| Crystal | Space group | Case | Theory | Remark | Result | experiment |
|---|---|---|---|---|---|---|
| TaS2 | - | sheet, two layers, turned 180°, S over S | r2SCAN | - | work function 6.07 eV | - |
| Hf<sub>2</sub>N<sub>2</sub>IBr | - | ultrathin sheet, two layers, turned 180°, I over Hf | PBE+D3(BJ) | doubtful | electron affinity 4.74 eV | - |
| monoclinic PdNiSe<sub>4</sub> | P2/m | - | PBEsol | - | mean distance from Se to its 3 nearest neighbours 2.450 Å | - |
| tetragonal Li<sub>4</sub>Cu<sub>2</sub>GeSb | P-4m2 | 1 + 1 superlattice | MACE-MPA-0 (machine-learned potential) | - | bulk modulus 57 GPa | - |
| monoclinic SiGeN<sub>2</sub>O | Cm | 2 + 2 superlattice | PBE | - | mean distance from Si to its 4 nearest neighbours 1.729 Å; mean distance from Ge to its 4 nearest neighbours 1.834 Å | - |
| Cd3STeSe | Pmm2, #25 | 1/1 SL | PBEsol | - | volume 28.9 Å³/atom | - |
| triclinic SiGeTeS<sub>3</sub> | P1 | 1 + 1 superlattice | LDA | - | calculated band gap 1.32 eV | - |
| monoclinic InGa<sub>3</sub>As<sub>2</sub>Sb<sub>2</sub> | Pm | - | PBEsol | - | formation energy -0.16 eV/atom | - |
| orthorhombic VWGe<sub>2</sub>Si<sub>2</sub> | Cmmm | - | PBE | - | density of states within about 0.4 eV of the Fermi level 0.345 states/eV per atom | - |
| monoclinic HfCl<sub>4</sub> | P2/c | - | GLLB-SC | doubtful | hole mass (harmonic mean over directions) 1.809 m_e | - |
| TiZrSi | Cmcm | - | PET-OMAD-S (machine-learned potential) | - | volume 17.4 Å³/atom | - |
| tetragonal Ga<sub>4</sub>AsPSb<sub>2</sub> | P-4m2 | 2 + 2 superlattice | PET-OMat-S+D3(BJ) (machine-learned potential) | - | formation energy -0.17 eV/atom | - |
| CrPCl | - | ultrathin sheet, two layers, turned 180°, P over Cl | LDA | - | magnetic moment 0.67 μB/atom | - |
| hexagonal BaAgBi | P6<sub>3</sub>/mmc | - | RPBE | - | bulk modulus 33 GPa | - |
| orthorhombic Al<sub>2</sub>PBr | Pmn2<sub>1</sub> | - | SevenNet-0 (machine-learned potential) | - | shear modulus (Hill average) 11.21 GPa; Young's modulus (Hill average) 28.61 GPa; highest zone-centre vibration of the computed cell 450.7 cm⁻¹ | - |
| CsSnIClBr | Pmmm | 1 + 1 superlattice | r2SCAN | - | formation energy -1.41 eV/atom | - |
| hexagonal WMoSe<sub>4</sub> | P-6m2 | - | GFN1-xTB (tight binding) | - | volume 19.4 Å³/atom | - |
| MoSTe | - | ultrathin sheet, two layers, parallel, Te over S | PET-OMat-S+D3(BJ) (machine-learned potential) | - | binding energy of the two layers 0.393 J/m² | - |
| InGaSe<sub>2</sub> | - | ultrathin sheet, two layers, parallel, Se over In | PBE0@PBE | doubtful | electron affinity 4.13 eV | - |
| InGaTe<sub>2</sub> | - | ultrathin sheet, two layers, turned 180°, Te over a hollow | PBE+D4 | doubtful | ionization potential 4.79 eV | - |
| Zr2MoWN4 | P-6m2 | 2 + 2 superlattice | PBEsol | doubtful: it includes the strain energy of another functional's geometry | formation energy -1.18 eV/atom | - |
| tetragonal ThNBr | P4/nmm | - | PBEsol | doubtful: it relaxed to a cell whose proportions differ from the given one's by over 8% | hole mass (harmonic mean over directions) 0.988 m_e; shear modulus (Hill average) 39.43 GPa; Young's modulus (Hill average) 96.81 GPa; elastic constant C11 178.1 GPa; elastic constant C12 60.19 GPa; elastic constant C13 44.70 GPa | - |
| chalcopyrite ZnGeAs<sub>2</sub> | - | - | PBE | - | volume 23.5 Å³/atom | volume 22.40 Å³/atom (diffraction) |
| orthorhombic MoWGe<sub>2</sub>Si<sub>2</sub> | Amm2 | 1 + 1 superlattice | PBE+SOC | - | density of states within about 0.4 eV of the Fermi level 0.187 states/eV per atom | - |